{"formula": "θ-TaN", "sg": "P-6m2", "xc": "GGA-PBE", "volume [Å³ per atom]": 11, "observed": "volume 10.78 Å³/atom (diffraction)"}
{"formula": "Pb3Sn2Se4S", "sg": "#8", "xc": "r2SCAN meta-GGA", "volume [Å³ per atom]": 28}
{"formula": "hexagonal LaCl3", "xc": "GGA-PBEsol", "volume [Å³ per atom]": 26}
{"formula": "ZnO", "xc": "rigid-ion Morse (force field)", "volume [Å³ per atom]": 12, "observed": "volume 11.90 Å³/atom (298 K, diffraction)"}